{"formula": "hexagonal TiC (titanium carbide)", "sg": "P6_3mc, no. 186", "xc": "PET-OMAD-S (machine-learned potential)", "V/N [Å3/atom]": 11.7, "lab value": "TiC (Fm-3m): volume 10.13 Å³/atom (diffraction)"}
{"formula": "rhombohedral Ta3MoO6", "sg": "R3, no. 146", "case": "-0.5% [0001] uniaxial strain", "xc": "DFT-PBEsol", "V/N [Å3/atom]": 11.1}
{"formula": "wurtzite ZnTe", "sg": "P63mc", "case": "+2.4% biaxial strain in the (0001) plane", "xc": "PET-OMat-S (machine-learned potential)", "E_strain [meV atom⁻¹]": 9.621, "average in-plane normal stress (+ tensile, − compressive) [GPa]": 2.120}
{"formula": "tetragonal La2MnCoSi2", "sg": "P-4m2, no. 115", "xc": "SevenNet-0 (machine-learned potential)", "wavenumber of the lowest-lying optical phonon at the Brillouin zone centre (negative if imaginary) [cm^-1]": 65.28}
{"formula": "trigonal Hf2Si3C5", "sg": "P3m1, no. 156", "xc": "DFT-r2SCAN", "mh* (harmonic average over directions) [mₑ]": 2.044}
{"formula": "orthorhombic W3MoSe8", "sg": "Imm2, no. 44", "case": "-0.5% equibiaxial strain in (001)", "xc": "PBE+D3(BJ)", "calculated min. direct gap [eV]": 1.170}
{"formula": "monoclinic Ta3V3B8", "sg": "Cm, no. 8", "case": "-1.2% equibiaxial strain in (001)", "xc": "DFT-PBEsol", "V/N [Å3/atom]": 9.2}
{"formula": "monoclinic Y3AlO6", "sg": "Cm, no. 8", "xc": "MACE-MPA-0+D3(BJ) (machine-learned potential)", "V/N [Å3/atom]": 14.3}